r²SCAN+rVV10 shifted to the HSE06 gap predicts that Fr2Mg2Po3 in #12 has a refractive index for 589 nm light polarised parallel to the b-axis of 2.54, a refractive index at 589 nm at 51° to the c axis of 2.67 and a RI at 589 nm (vibration direction 18° from a) of 2.73. r²SCAN shifted to the HSE06 gap gives Ra2CdB6O12 in R-3 a refractive index at 589 nm (E ⊥ c) of 1.73 and a refractive index n_c at 589 nm of 1.64. In experiments on (NH4)(N3) (Pmna), the refractive index is 1.511 (powder, at 589 nm, least principal value, grain immersion in white light). r²SCAN+rVV10 shifted to the HSE06 gap gives (NH4)(N3) in Pmna a n (E ∥ a, λ = 589 nm) of 1.93, a refractive index for 589 nm light polarised parallel to the b-axis of 1.54 and a refractive index n_c at 589 nm of 1.89. r²SCAN+rVV10 shifted to the HSE06 gap predicts that Cs2PaI4Br2 in #12 has a refractive index at 589 nm at 45° to the c axis of 1.84, a RI at 589 nm (vibration direction 40° from a) of 1.88 and a refractive index for 589 nm light polarised parallel to the b-axis of 1.89. r²SCAN+rVV10 shifted to the HSE06 gap predicts that C18H18Cl2F4N2Pd in P-1 has a RI at 589 nm (vibration direction 23° from a) of 1.67, a refractive index at 589 nm at 22° to the c axis of 1.82 and a RI at 589 nm (vibration direction 46° from b) of 1.87. r²SCAN shifted to the HSE06 gap + spin-orbit coupling predicts that Na2MgPo2 in Ibam has a n (E ∥ a, λ = 589 nm) of 2.85, a refractive index for 589 nm light polarised parallel to the b-axis of 2.81 and a refractive index n_c at 589 nm of 2.82. r²SCAN shifted to the HSE06 gap predicts that FrRh(SO4)2 in #2 has a refractive index at 589 nm at 17° to the c axis of 1.78, a RI at 589 nm (vibration direction 34° from b) of 1.82 and a RI at 589 nm (vibration direction 55° from a) of 1.88. r²SCAN+rVV10 shifted to the HSE06 gap predicts that Li2ZnSe2 in #156 has a refractive index at 589 nm (E ⊥ c) of 2.47 and a refractive index n_c at 589 nm of 2.49. When CoSeO3·2H2O (P21/c) is measured, the refractive index is 1.728 (cobaltomenite, at 589 nm, single value for biaxial crystal). r²SCAN+U shifted to the HSE06 gap predicts that CoSeO3·2H2O in #14 has a refractive index at 589 nm at 24° to the c axis of 1.72, a refractive index for 589 nm light polarised parallel to the b-axis of 1.76 and a RI at 589 nm (vibration direction 12° from a) of 1.81. r²SCAN+U shifted to the HSE06 gap predicts that Mn4FeO8 in #12 has a RI at 589 nm (vibration direction 53° from a) of 2.55, a refractive index at 589 nm at 19° to the c axis of 3.19 and a refractive index for 589 nm light polarised parallel to the b-axis of 3.73. r²SCAN+rVV10 shifted to the HSE06 gap predicts that SnGeSe2 in P21/m has a RI at 589 nm (vibration direction 22° from a) of 4.36, a refractive index for 589 nm light polarised parallel to the b-axis of 4.98 and a refractive index at 589 nm at 22° to the c axis of 5.17. r²SCAN+rVV10 shifted to the HSE06 gap gives Cd3PI2Cl in #6 a RI at 589 nm (vibration direction 12° from a) of 2.35, a refractive index at 589 nm at 14° to the c axis of 2.41 and a refractive index for 589 nm light polarised parallel to the b-axis of 2.42. r²SCAN+rVV10 shifted to the HSE06 gap predicts that CsPaSe2Cl in #11 has a refractive index at 589 nm at 13° to the c axis of 1.98, a RI at 589 nm (vibration direction 25° from a) of 2.11 and a refractive index for 589 nm light polarised parallel to the b-axis of 2.25. r²SCAN+rVV10 shifted to the HSE06 gap gives C6HCl6N in #57 a n (E ∥ a, λ = 589 nm) of 1.92, a refractive index for 589 nm light polarised parallel to the b-axis of 2.04 and a refractive index n_c at 589 nm of 1.66. r²SCAN+rVV10 shifted to the HSE06 gap predicts that RbLaTeBr2 in #63 has a n (E ∥ a, λ = 589 nm) of 2.33, a refractive index for 589 nm light polarised parallel to the b-axis of 2.03 and a refractive index n_c at 589 nm of 2.30. r²SCAN shifted to the HSE06 gap predicts that wurtzite-stannite Cu2CdGeSe4 has a n (E ∥ a, λ = 589 nm) of 3.12, a refractive index for 589 nm light polarised parallel to the b-axis of 3.62 and a refractive index n_c at 589 nm of 3.26.